Simulation summary

Task: estimate the rSCAN result for L12 Pt3In [Pm-3m].
Answer: calculated band gap 0.00 eV
Measurements on it find a band gap of 0 eV (Cu3Au type, a metal, no gap).

Q: What does Tersoff (force field) give for diamond-cubic Ge [No. 227]?
A: The shear modulus (Hill average) is 57.92 GPa, the Young's modulus (Hill average) is 138.5 GPa, the energy relative to the lonsdaleite structure is 0.000 meV/atom, the Poisson's ratio (Hill average) is 0.196, the Vickers hardness (empirical estimate) is 8.746 GPa and the longitudinal speed of sound in a polycrystal is 5.359 km/s.
As measured, it has a shear modulus of 54.8 GPa, a Young's modulus of 133 GPa (polycrystal, 298 K), a Poisson's ratio of 0.28, a Knoop hardness of 7.65 GPa and a longitudinal speed of sound of 5.18 km/s (293 K).

Task: estimate the DFT (PBE) result for FeZnSSe [No. 8] (biaxially strained by +1.6% in the (001) plane).
Answer: lattice constant a 6.817 Å, lattice constant b 3.989 Å, lattice constant c 6.679 Å, density 4.493 g/cm³, mean distance to the nearest neighbour 2.370 Å and shortest distance from S to its first shell of neighbours 2.328 Å

Q: What does rigid-ion Morse (force field) give for Sn₂GeSiO₈ [No. 65]?
A: The bulk modulus is 254 GPa.